Calculated properties

Within DFT-HSE06, Tl3Cu3Ta2S8 (space group C2) is found to have a calculated min. direct gap of 3.03 eV.

Within DFT-HSE06, cubic Cs2MgHgBr6 (space group Fm-3m, no. 225) is found to have a calculated min. direct gap of 1.79 eV.

Within DFT-HSE06, orthorhombic PbSnS2 (space group Pmc2_1, no. 26) is found to have a calculated min. direct gap of 1.39 eV.

tetragonal Rb2AgAsCl6 (space group I4/m, no. 87) was studied in r2SCAN+rVV10, where its calculated min. direct gap equals 2.60 eV.

orthorhombic K2CuGaP2 (space group Pmma, no. 51) was studied in DFT-HSE06, where its calculated min. direct gap equals 0.57 eV.

Within DFT-HSE06, orthorhombic NaLi2H3 (space group Cmc2_1, no. 36) is found to have a calculated min. direct gap of 5.21 eV.

Within DFT-HSE06, tetragonal LiCu2VSe4 (space group P-42m, no. 111) is found to have a calculated min. direct gap of 1.80 eV.

Zn2SiO4-II was studied in DFT-HSE06, where its calculated min. direct gap equals 4.76 eV, its crystal density equals 4.63 g/cc and its ΔE vs. competing phases equals 27 meV/atom. Experimentally, Zn2SiO4 (willemite, R-3) has a band gap of 5.4 eV and a density of 4 g/cm³ (specific gravity).

orthorhombic PbHfO3 (space group Ima2, no. 46) was studied in DFT-HSE06, where its calculated min. direct gap equals 3.91 eV. In the lab, PbHfO3 (perovskite, Pbam) shows a band gap of 3.4 eV (optical measurement).

hexagonal Ba2MgCl6 (space group P-62m, no. 189) was studied in DFT-HSE06, where its calculated min. direct gap equals 4.84 eV.

trigonal AgBiP2Se6 (space group P312, no. 149) was studied in DFT-HSE06, where its calculated min. direct gap equals 2.20 eV and its crystal density equals 4.68 g/cc. In the lab, AgBiP2Se6 (R-3) shows a smallest direct gap of 1.67 eV (at 20 K, by thermoreflectance, on a thin flake).

orthorhombic PbMoO4 (space group Pmn2_1, no. 31) was studied in DFT-r2SCAN, where its calculated min. direct gap equals 3.94 eV.

Within DFT-HSE06, monoclinic LiTbW2O8 (space group C2, no. 5) (remark: 4f levels left out) is found to have a calculated min. direct gap of 5.42 eV.

RhSeBr (space group P63mc) was studied in DFT-HSE06, where its calculated min. direct gap equals 2.14 eV.

Within DFT-HSE06, AlSbCl6 (space group P63) is found to have a calculated min. direct gap of 5.21 eV.

Within r2SCANh, trigonal Li2Rh2Se3S (space group P3m1, no. 156) is found to have a calculated min. direct gap of 1.69 eV and a crystal density of 5.84 g/cc.